Simulation summary

Calculations on Nb₂CSi [Pmn2₁] with PET-OMat-S (machine-learned potential) yield a lowest zone-centre optic mode frequency (negative when imaginary) of 131.9 cm^-1.
With HSE06, we obtain for ScSnSbTe₄ [R3m] (uniaxially strained by +1% along [0001]) a calculated minimum direct energy gap of 0.730 eV.
Calculations on SrBa3S4 [R-3m] with AM05 yield a conduction-band effective mass of 0.44 m₀.
With HSE06, we obtain for delta-tungsten mononitride [P-6m2] ([0001]–[1-100] shear strain: +0.75%) a lowest zone-centre optic mode frequency (negative when imaginary) of 481.3 cm^-1.
Calculations on the silver zinc lead selenide Ag₂ZnPbSe₄ [I-42m] (pressurized to 3 GPa) with optPBE-vdW yield a mean atomic volume of 26.8 Å^3/atom.
Calculations on VGeAs [I4mm] (using the NbGeAs cell parameters) with HSE06 yield a calculated band gap Eg of 0.00 eV.
With r2SCAN, we obtain for the barium gallium silicide Ba₂Ga₃Si [Amm2] a mean atomic volume of 27.8 Å^3/atom.
With PBEsol, we obtain for Mg₄Cd₂TeSe₅ [P1] (uniaxially strained by -2% along [001]) a static εr of 8.4.
Calculations on PdNiSi2 [P4/mmm] with LDA yield an electronic density of states near the Fermi level (within about 0.2 eV) of 0.395 states/eV per atom and a ⟨vF⟩ of 6.283 10⁵ m/s.
Calculations on the scandium cobalt manganese germanide ScCoMnGe₂ [F222] with PBEsol yield an electronic density of states near the Fermi level (within about 0.4 eV) of 0.813 states/eV per atom, a DOS spin polarization near EF of -23.05 %, a largest normal-mode wavenumber at the simulation cell's Brillouin-zone center of 331.7 cm^-1 and a maximum site-projected spin moment of 2.349 Bohr magnetons.
Calculations on SrCaCdTeO₆ [Cm] (using the SrCaMgTeO₆ cell parameters) with r2SCAN yield a lowest zone-centre optic mode frequency (negative when imaginary) of 33.73 cm^-1, an average high-frequency dielectric constant of 3.763 and a static refractive index n(0) averaged over directions of 1.940.
With optB88-vdW, we obtain for the Mn-Co-Sn compound Mn₂CoSn [F-43m] (biaxially strained by +2% in the (111) plane, cell otherwise fixed) (remark: doubtful: the run may have ended in a false, metastable or unconverged electronic or spin state) a total magnetic moment per atom of 1.96 μB per atom. In the lab, unstrained Mn2CoSn (F-43m) shows a saturation moment per atom of 0.745 μB (polycrystal, 5 K, SQUID).
With Tersoff (force field), we obtain for ordered Ge₀.₇₅Si₀.₂₅ [P-4m2] (pressurized to 8 GPa) a mean atomic volume of 20.2 Å^3/atom.
Calculations on Cd2Ga2S5 [P-3m1] with HSE06+D3 yield a lowest zone-centre optic mode frequency (negative when imaginary) of 31.50 cm^-1.
With optB86b-vdW, we obtain for the Ta-Pd compound Ta₂Pd [I4/mcm] (using the Ta₂Ni cell parameters) an electronic density of states near the Fermi level (within about 0.2 eV) of 0.925 states/eV per atom.
Calculations on C15 ZrCr₂ [Fd-3m] with LDA yield a formation energy per atom of -0.03 eV/atom.
Calculations on the tantalum niobium vanadium nitride Ta₂Nb₃VN₆ [P-6m2] with PET-OMat-S (machine-learned potential) yield a polycrystalline shear modulus in the Voigt-Reuss-Hill approximation of 163.2 GPa, a Young's modulus (Voigt–Reuss–Hill average) of 419.4 GPa, a single-crystal elastic constant C11 of 551.2 GPa, a single-crystal elastic constant C12 of 217.7 GPa, a single-crystal elastic constant C13 of 195.6 GPa and a single-crystal elastic constant C33 of 610.5 GPa.
Calculations on Y4SnN2S [P-6m2] with PET-MAD-S 1.6 (machine-learned potential) yield a polycrystalline shear modulus in the Voigt-Reuss-Hill approximation of 69.03 GPa, a Young's modulus (Voigt–Reuss–Hill average) of 168.8 GPa, a single-crystal elastic constant C11 of 181.7 GPa, a single-crystal elastic constant C12 of 60.37 GPa, a single-crystal elastic constant C13 of 55.35 GPa and a single-crystal elastic constant C33 of 209.3 GPa.
Calculations on kotulskite (palladium monotelluride) (-1.2% equibiaxial strain in (10-10)) with HSE06 yield an electronic density of states near the Fermi level (within about 0.2 eV) of 0.381 states/eV per atom, a ⟨vF⟩ of 6.862 10⁵ m/s, a total energy per atom referenced to zero strain of 1.647 meV atom⁻¹ and an average in-plane stress (tensile positive) of -1.184 GPa.
Calculations on the Ti-Au-Ag compound Ti₂Au₃Ag [P4mm] with LDA yield a total magnetic moment per atom of 0.00 μB per atom.
With PBEsol, we obtain for the gold indium antimonide AuInSb [P3m1] a lowest zone-centre optic mode frequency (negative when imaginary) of 96.35 cm^-1, a phonon-limited basal-plane resistivity at 300 K of 21.57 micro-ohm cm, a phonon contribution to the c-axis resistivity at 300 K of 22.27 micro-ohm cm, a λe-ph of 1.164 and a mean free path of electrons at 300 K of 4.170 nm.
Calculations on the strontium scandium niobium oxide Sr₂ScNbO₆ [Fm-3m] with vdW-DF2 yield a mean atomic volume of 14.1 Å^3/atom.
With rev-vdW-DF2, we obtain for Al₆NP₅ [P3m1] (remark: doubtful: it includes the strain energy of another functional's geometry) a formation energy per atom of -0.64 eV/atom.
With r2SCAN+D3(BJ)-ATM, we obtain for the Rh-Pd-Zn compound Rh₂PdZn₃ [P4/mmm] (+0.5% equibiaxial strain in (100)) a calculated band gap Eg of 0.00 eV.
With LDA, we obtain for the scandium tin niobium oxide ScSn₂NbO₆ [Amm2] (remark: doubtful) a conduction-band effective mass of 0.38 m₀.
Calculations on W2TaSi6 [Fmmm] with rMS-RPBEl yield an electronic density of states near the Fermi level (within about 0.2 eV) of 0.257 states/eV per atom.
Calculations on ordered Ca₂NCl₀.₅I₀.₅ [P-6m2] (uniaxially strained by -3% along [11-20]) with r2SCAN yield a calculated minimum direct energy gap of 2.787 eV.
Calculations on YCo2SiAs [I4mm] with SevenNet-l3i5 (machine-learned potential) yield a compression modulus of 134 GPa.
With PET-OMat-S (machine-learned potential), we obtain for ordered Sn₀.₂₅Ge₀.₁₂₅Si₀.₆₂₅ [P3m1] (+0.8% equibiaxial strain in (0001)) a total energy per atom referenced to zero strain of 1.412 meV atom⁻¹ and an average in-plane stress (tensile positive) of 1.147 GPa.
With HSE06, we obtain for the Au-Cu-Al compound AuCuAl [P3m1] a formation energy per atom of -0.22 eV/atom.
Calculations on ZrZnIn2 [P4/mmm] with HSE06 yield a lowest zone-centre optic mode frequency (negative when imaginary) of 108.3 cm^-1.
Calculations on TiAs₂S₆ [R3] (-1.5% equibiaxial strain in (0001)) with rVV10 (remark: without LO-TO splitting) yield a top zone-centre optical mode of 381 cm^-1.